Simulation summary

We ran r²SCAN+U on orthorhombic Ni2FeGaMo2O8 (space group Pmma) and found that its theoretical density is 6.05 g/cc and its decomposition energy ΔE_d (compound minus competing phases) is 17 meV per atom. When trigonal Co3MnTa4Te8 (space group P3m1) is calculated with r²SCAN+rVV10, the average volume per atom is 24.2 Å3/atom. When Co2RhGa4 (space group I4/mmm) is calculated with DFT-r2SCAN, the heat of formation is -0.30 eV atom⁻¹. We ran r²SCAN+rVV10 on cubic In3AlBi4 (space group P-43m) and found that its average volume per atom is 36.2 Å3/atom. We ran DFT-r2SCAN on the (10-11) surface of Fe2IrPd (space group R-3m) and found that its vacuum work function is 4.72 eV. When monoclinic GaAl2MoTe6 (space group P2/c) is calculated with r²SCAN+rVV10, the average volume per atom is 27.1 Å3/atom. When Nowotny–Juza lithium zinc phosphide is calculated with DD-RSH-CAM with spin-orbit coupling, the computed band gap is 1.97 eV. In experiments on it, the band gap is 2.04 eV (optical measurement at room temperature). We ran DFT-r2SCAN on orthorhombic BeCN2 (space group Cmc2_1) (temperature: 300) and found that its κ_L along c at 300 K (r2SCAN-BTE) is 140.14 W/(m·K). We ran DFT-r2SCAN on orthorhombic GeRuO4 (space group Cmcm) and found that its average volume per atom is 11.6 Å3/atom. When VNi5Si3 (space group Pnma) is calculated with DFT-r2SCAN, the average volume per atom is 11.5 Å3/atom. When hexagonal Cd2BeTe3 (space group P6_1) is calculated with r²SCAN+rVV10, the theoretical density is 5.71 g/cc, the decomposition energy ΔE_d (compound minus competing phases) is 29 meV per atom and the E_coh is 2.81 eV atom⁻¹. We ran r²SCAN+U on Mg2Ni2AlRuO8 (space group Cmm2) and found that its computed E_g (direct) is 1.59 eV. When orthorhombic nitrogen(IV) oxide (space group C222_1) is calculated with rev-vdW-DF2, the theoretical density is 1.91 g/cc. Measurements on NO2 (solid, Im-3) find a density of 1.979 g/cm³ (78 K). We ran DFT-HSE06 on monoclinic wolframite scandium orthoniobate and found that its computed E_g (direct) is 5.17 eV and its computed electronic band gap E_g with SOC included is 5.13 eV. When ScNbO4 (P2/c) is measured, the band gap is 4.8 eV (monoclinic wolframite-type, powder, UV-vis diffuse reflectance). When monoclinic La2Mo2Te5 (space group P2_1/m) is calculated with r²SCAN+rVV10, the average volume per atom is 31.5 Å3/atom. We ran r²SCAN+rVV10 on orthorhombic FeCrTe5 (space group Pmm2) and found that its theoretical density is 6.65 g/cc, its decomposition energy ΔE_d (compound minus competing phases) is 66 meV per atom and its E_coh is 3.17 eV atom⁻¹.